Computed values

- AgZnInTe3 (Cm, monoclinic): G0W0 from r²SCAN (with r²SCAN's spin-orbit coupling added) minimum vertical band gap from one-shot GW with spin-orbit coupling 0.96 eV, theoretical energy difference between the lowest direct and fundamental quasiparticle gaps (G₀W₀ including spin–orbit coupling) 0.00 eV
- MgV4O10 (P-1, triclinic): r²SCAN+U theoretical energy band gap 1.33 eV
- BaYSi4N7 (P63mc, hexagonal): HSE theoretical minimum direct energy gap 4.41 eV [expt.: optical gap = 4.9 eV (for creating an exciton, at an unstated temperature, by diffuse reflectance)]
- LaCuNb2O7 (P4/mmm, tetragonal), (1 0 0)-oriented surface: r²SCAN ionization energy 4.73 eV
- LiNi2Rh (Cmmm, orthorhombic): r²SCAN magnetic moment 0.35 μ_B/atom
- Cr3GeC (Cmcm, orthorhombic): r²SCAN+DMFT at 600 K with a fixed double counting, paramagnetic band gap of the paramagnetic state from DMFT 0.0 eV, maximum DMFT instantaneous local moment √⟨m_z²⟩ 2.21 μ_B, largest long-time local moment (z component, paramagnetic DMFT) 0.97 μ_B
- Sr7Hf(BO3)6 (R-3, rhombohedral), spin polarization neglected: r²SCAN crystallographic density Dx 4.48 g cm⁻³, cohesive energy 6.48 eV/atom
- Bi2(SeO4)(TeO3)2 (C2/c, monoclinic): r²SCAN bulk modulus B 36 GPa
- Hf2NbIn (Fm-3m): r²SCAN shear modulus 47 GPa, Young's modulus 126 GPa
- CoSnF6 (R-3, rhombohedral): r²SCAN+U magnetic moment 0.00 μ_B/atom
- MgPtO3 (R-3, rhombohedral), (0001)-oriented surface: r²SCAN ionization energy 5.85 eV
- Dy3Ni2Ge3 (Cmcm, orthorhombic): r²SCAN (remark: 4f levels left out) theoretical energy band gap 0.00 eV